Computed values

The (10-10) surface plane of YAgAl4Ge2 [R-3m] (6.1 Å thick layer) was studied in HSE, where its calculated bandgap energy equals 0.0 eV.
Within HSEsol, DyCuAl [P-62m] is found to have an electronic DOS in a window of about ±0.2 eV centered on the Fermi energy of 0.449 states/eV per atom, a spin polarization P close to the Fermi level of -5.01 % and a highest spin moment of any atom of 5.088 μ_B.
Within r²SCAN, SrAg2TeS [Cmcm] is found to have a conduction-band effective mass of 0.17 mₑ.
Within MACE-MPA-0 (machine-learned potential), the (110) surface plane of pyrite-type rhodium(IV) oxide (3.4 Å thick layer) is found to have a surface energy σ of 1.3 J m-2.
Within PET-OMat-S (machine-learned potential), V_Ge[0] (site 3 of 3) in ScGe3 [Cmcm] (supercell size: 32 atoms, chemical potential limit: Sc-rich) is found to have a formation energy E_f of 0.4 eV.
Within HSE, the (110) surface plane of Ag4SbSe4 [C2/m] (14.7 Å thick layer) is found to have an electronic DOS in a window of about ±0.2 eV centered on the Fermi energy of 0.238 states/eV per atom.
LiFeSi2O6 [C2/c] was studied in r2SCAN+rVV10 (remark: not the ground state), where its average volume per atom equals 10 Å³/atom. When it is measured, the volume is 10.39 Å³/atom (diffraction).
Within GW (G0W0 from r2SCAN), NaScP2S6 [Fdd2] is found to have a calculated largest eigenvalue gap in the neighborhood of the Fermi level of 4.595 eV and a calculated HOMO-LUMO energy gap ΔE_HL of 4.595 eV.
V_Sc[0] in LaSc2NO2 [P-3m1] (24-atom host supercell, chemical potentials taken from the elemental phases) was studied in PET-OMat-S (machine-learned potential), where its formation energy E_f equals 3.7 eV.
The (100) surface plane of IrNi4 [I4/m] (8.4 Å thick layer) was studied in GGA-PBEsol, where its electronic DOS in a window of about ±0.2 eV centered on the Fermi energy equals 1.681 states/eV per atom, its spin polarization P close to the Fermi level equals -24.46 % and its highest spin moment of any atom equals 0.708 μ_B.
Within r²SCAN, Po_Te in a sheet of TeSe2 (on 1 of 12 sublattice sites) (remark: doubtful) is found to have an ionization potential (IP) of 5.5 eV.
CaSnS2 [P4/mmm] was studied in r²SCAN, where its Hill shear modulus equals 34.02 GPa, its isotropic Young's modulus in the Voigt–Reuss–Hill (VRH) scheme equals 85.88 GPa, its elastic stiffness c11 equals 108.1 GPa, its elastic stiffness c12 equals 52.02 GPa, its elastic stiffness c13 equals 20.60 GPa and its elastic stiffness c33 equals 138.5 GPa.
Within HSE, SrNi4Sn2 [I4/mcm] is found to have an electronic DOS in a window of about ±0.4 eV centered on the Fermi energy of 0.450 states/eV per atom.
Within r2SCAN+SOC, V_Se[0] (site 2 of 2) in Sc4BiAsSe2 [P2/m] (32-atom supercell) is found to have an electronic DOS in a window of about ±0.4 eV centered on the Fermi energy of 0.492 states/eV per atom.
C_i[0] in TiMnAl2 [P4/mmm] (32-atom supercell) was studied in r²SCAN, where its maximum host-atom displacement Δr_max equals 0.075 Å.
Within r2SCAN0, Cd4Hg2Se5Te [P3m1] is found to have a calculated largest eigenvalue gap in the neighborhood of the Fermi level of 1.243 eV and a calculated HOMO-LUMO energy gap ΔE_HL of 1.243 eV.
Y2Cr2CoAl [C2/m] was studied in PET-OMat-S (machine-learned potential), where its compression modulus equals 68 GPa.
Within r2SCAN+SOC, the (110) surface plane of Pt3Au [Pmmm] (11.4 Å thick layer) is found to have a calculated bandgap energy of 0.0 eV.
Pt_Ni in Ru3NiAl4 [I4/mmm] (on 1 of 4 sublattice sites) was studied in PET-OMat-S (machine-learned potential), where its substitutional energy equals -1.0 eV.
Te_S in RbCrS2O8 [P-3] (on 1 of 6 sublattice sites) was studied in HSE, where its unit cell dimension a equals 4.909 Å, its lattice parameter c equals 8.659 Å, its mean dopant–neighbour distance over the 4 closest atoms equals 1.801 Å and its relative change in mean atomic volume equals 4.546 %.
The (100) surface plane of Zr2ZnN [Cmcm] (6.5 Å thick layer) was studied in GGA-PBEsol (remark: doubtful: the cells may differ in a second way, such as a distortion that only some of them made, so their differences needn't come from the stated change), where its vacuum work function equals 3.5 eV.
Pt4S4SeTe3 [Cm] was studied in optB88-vdW, where its calculated HOMO-LUMO energy gap ΔE_HL equals 0.000 eV.
Within r2SCAN+SOC, a neutral Cu vacancy (site 2 of 3) in La4Cu3Bi8 [P-4m2] (30-atom cell) is found to have an electronic DOS in a window of about ±0.4 eV centered on the Fermi energy of 0.377 states/eV per atom.
Within HSE, V_Sr[0] (site 3 of 3) in Sr3Ga3N5 [P-1] (44-atom host supercell, chemical potentials taken from the elemental phases) is found to have a formation energy E_f of 4.9 eV.
W2Nb2VCr3C6 [Pm] was studied in r²SCAN, where its theoretical density equals 9.465 g/cc, its mean distance to the closest neighbouring atom equals 2.046 Å, its unit cell dimension a equals 5.147 Å, its b-axis length equals 2.968 Å, its lattice parameter c equals 9.693 Å and its conventional unit cell angle β equals 99.48 °.
Within HSE12, the (001) surface plane of Ti3ZnAl [Cmcm] (7.8 Å thick layer) is found to have a vacuum work function of 3.8 eV.
Within vdW-DF2, the (001) surface plane of ScTiNi [Pnma] (3.7 Å thick layer) is found to have a calculated bandgap energy of 0.0 eV.
The (110) surface plane of Ru4FeIr4 [I4/mmm] (11.3 Å thick layer) was studied in r2SCAN+rVV10, where its calculated bandgap energy equals 0.0 eV.
Within GGA-PBEsol, ScPt2Si2 [P4/nmm] is found to have a lowest zone-center optical phonon frequency (negative if imaginary) of 60.20 cm⁻¹.
Within r²SCAN, Ga_Zn[0] (4-fold site) in Sr2Pt4Zn3Ga [P-4m2] (30-atom supercell) is found to have an average outward displacement of the defect's nearest neighbors of -0.031 Å and a maximum host-atom displacement Δr_max of 0.035 Å.
Within DD-RSH-CAM, Pd_Fe in rhombohedral bismuth iron oxide (on 1 of 6 sublattice sites) is found to have a calculated HOMO-LUMO energy gap ΔE_HL of 0.000 eV, a total magnetic moment per cell of 4 μ_B and a highest spin moment of any atom of 4.337 μ_B.
Within HISS, a (100) film of RuIr2Co (about 8 Å thick ({110} on the underlying tetragonal axes)) (remark: doubtful) is found to have a vacuum work function of 4.7 eV.